Simulation summary

Q: What does optB88-vdW give for Cu2CdSiS4 in Pmn21?
A: The calculated widest band gap in the vicinity of the Fermi level is 0.995 eV and the calculated occupied-unoccupied gap is 0.995 eV.
In the lab, Cu2CdSiS4 (Pmn21) shows a band gap of 2.45 eV (wurtz-stannite, 300 K, indirect).

Task: estimate the WC result for Mg9La16Y2 in Cm (far configuration).
Answer: mean density of states in a window of roughly ±0.4 eV centred on EF 1.233 states/eV per atom

Q: What does DFT-r2SCAN give for a (001) surface slab of Cr2ZrS4 (~11 Å thick, indexed on the ordered crystal's axes)?
A: The mean density of states in a window of roughly ±0.2 eV centred on EF is 0.454 states/eV per atom, the electron spin polarization in an energy window around EF is 46.51 % and the largest local spin magnetic moment μ_spin is 3.292 μB.

Task: estimate the DFT-r2SCAN result for the (100) surface plane of SnTaO3 in C2 (10.3 Å slab).
Answer: mean nearest-neighbour (NN) spacing 1.970 angstrom, distance between the top and bottom atomic planes of the slab 10.23 angstrom and shortest interatomic distance 1.726 angstrom

Q: What does r2SCAN+SOC give for the (100) surface plane of LuCuAs2 in P4/nmm (7.6 Å slab)?
A: The mean density of states in a window of roughly ±0.2 eV centred on EF is 0.138 states/eV per atom.

Task: estimate the DFT-PBEsol result for an Ag atom occupying a Cd lattice site (Ag(Cd)) (site 3 of 5) in Cd5ZnS5Te in P3m1 (on 1 of 20 sublattice sites).
Answer: energy of substitution 1.43 eV

Q: What does DFT (LDA) give for the (10-10) surface plane of Pt3Cu2 in P-3m1 (9.4 Å slab) (remark: doubtful: it includes the strain energy of another functional's geometry)?
A: The E_surf is 2.43 J m⁻².

Task: estimate the DFT-PBEsol result for Cd2Ta2O7 (cadmium pyrotantalate) in Fd-3m.
Answer: average volume per atom 12.8 Å^3/atom
Experiment gives Cd2Ta2O7 (Fd-3m) a volume of 12.71 Å³/atom (diffraction).